Simulation summary

Crystal, Space group, Theory, Result, measured
cubic perovskite FeBaO3, -, r2SCAN+U, net magnetic moment 0.80 μB/atom, "saturation moment per atom 0.7 μB (cubic perovskite, powder, in a saturating field, magnetisation)"
HfCo2Be3, P6/mmm, GGA-PBE, net magnetic moment 0.00 μB/atom, -
Ag2GeS3, "Cc, no. 9", HSE, formation energy -0.31 eV/atom, "Ag2GeS3 (Cmc21): formation enthalpy -198 kJ/mol (298 K, EMF)"
Mn3KO6, "Cm, no. 8", r2SCAN+U, formation energy -1.97 eV/atom, -